Formula; Symmetry; System; Method; Remark; Result; experiment
In8Te2Se3S3; No. 6; neutral Se on the S site (Se(S)) (site 2 of 3), 32-atom cell; evGW0@r2SCAN; -; "calculated maximum gap around the Fermi energy 1.336 eV; calculated gap between the highest occupied and lowest unoccupied levels 1.336 eV"; -
SnPbSSe; No. 6; neutral Pb on the Sn site (Pb(Sn)) (next to 3 Se), 32-atom cell; HISS; -; "calculated maximum gap around the Fermi energy 1.240 eV; calculated gap between the highest occupied and lowest unoccupied levels 1.240 eV"; -
Zn3Hg2S4Se; No. 8; Sb-for-S substitution (Sb(S)) (site 3 of 4), 1 in 20; HSE06; -; "calculated maximum gap around the Fermi energy 0.986 eV; calculated gap between the highest occupied and lowest unoccupied levels 0.000 eV"; -
3R beta-CuCNS; No. 160; -; HSE06; -; "calculated maximum gap around the Fermi energy 3.545 eV; calculated gap between the highest occupied and lowest unoccupied levels 3.545 eV"; band gap = 3.6 eV (beta, hexagonal (rhombohedral), powder, UV-visible absorption)
AlInScN3; No. 10; Si-for-Al substitution (Si(Al)), 1 in 4; optB88-vdW; -; "calculated maximum gap around the Fermi energy 0.917 eV; calculated gap between the highest occupied and lowest unoccupied levels 0.000 eV"; -
Fe3NbLi4O12; No. 3; Mn-for-Fe substitution (Mn(Fe)) (site 2 of 3), 1 in 6; HSE06; "not the ground state; doubtful"; calculated maximum gap around the Fermi energy 0.429 eV; -
Bi5SbS3Te6; -; sheet; HSE06; -; "calculated maximum gap around the Fermi energy 1.133 eV; calculated gap between the highest occupied and lowest unoccupied levels 1.133 eV"; -
fergusonite TaYO4; No. 15; Bi-for-Y substitution (Bi(Y)), 1 in 8; r2SCANh; -; "calculated maximum gap around the Fermi energy 4.969 eV; calculated gap between the highest occupied and lowest unoccupied levels 4.969 eV"; undoped TaYO4 (C2/c): band gap = 5.0 eV (transmittance)
Cd2HgZnSe4; Amm2; neutral Se vacancy (next to 2 Cd and 2 Zn), 32-atom cell; HISS; -; "calculated maximum gap around the Fermi energy 1.536 eV; calculated gap between the highest occupied and lowest unoccupied levels 1.536 eV"; -
pyrite-type MgO2; -; -; PBEsol+SOC; -; "calculated maximum gap around the Fermi energy 4.116 eV; calculated gap between the highest occupied and lowest unoccupied levels 4.116 eV"; MgO2 (Pa-3): optical gap = 4.41 eV (nanostructure, UV-Vis absorption)
CsAcS2; R-3m; P substituting for S, 1 in 14; HSE06; -; "calculated maximum gap around the Fermi energy 1.419 eV; calculated gap between the highest occupied and lowest unoccupied levels 1.223 eV; cell spin magnetic moment 1 μB; largest single-site spin moment (m_max) 0.665 μB"; -
ordered In0.6Al0.4P; No. 5; Ga-for-In substitution (Ga(In)) (site 1 of 2), 11.1% Ga; HSE06; -; "calculated maximum gap around the Fermi energy 2.373 eV; calculated gap between the highest occupied and lowest unoccupied levels 2.373 eV"; In0.6Al0.4P (alloy, P63mc): band gap = 2.23 eV (nanostructure, 300 K, photoluminescence)